Simulation summary

Task: estimate the DFT-PBEsol result for Pb3Hf2TiO9 (space group P3m1) (remark: doubtful).
Answer: me* 0.37 m₀

Task: estimate the DFT-r2SCAN result for Ge substituting for As in lautite (CuAsS) (space group Pnma) (1 in 8).
Answer: unit-cell edge length a 11.32 Å, length of lattice vector b 3.776 Å, c lattice constant 5.401 Å, mean dopant-site bond length (CN = 4) 2.415 Å and change in cell volume per atom -0.187 %

Q: What does DFT-PBE give for rhombohedral BrKO3 (space group No. 160)?
A: The average volume per atom is 18.6 Å³ per atom.
Experiment gives it a volume of 16.95 Å³/atom (diffraction).

Q: What does revPBE give for monoclinic InN5Sc4(100) surface (space group No. 12) (film 13.8 angstroms in thickness)?
A: The WF is 2.81 eV.